First-principles data

compound & symmetry & case & functional & cell volume per atom [Å^3/atom] & experiment \\
\hline
CsAgTe & Pmma & - & r2SCAN & 41.5 & - \\
Ag$_{11}$V$_{12}$IF$_{72}$ & No. 6 & - & r2SCAN & 14.7 & - \\
BiSn$_{4}$V$_{15}$O$_{48}$ & No. 1 & - & r2SCAN & 14.9 & - \\
MgPt$_{3}$ & No. 166 & - & r²SCAN+rVV10 & 17.1 & MgPt3 (P4/mmm): volume = 14.00 Å³/atom (diffraction) \\
MoTe & P63/m & no spin & r2SCAN & 43.8 & - \\
Ho$_{6}$Ni$_{13}$Ga$_{3}$C & No. 166 & NM calculation & r2SCAN & 14.5 & - \\
Zr$_{2}$GeO$_{6}$ & No. 15 & - & PBEsol & 10.8 & - \\
CsSc$_{3}$Te$_{4}$ & No. 164 & - & r²SCAN+rVV10 & 30.5 & - \\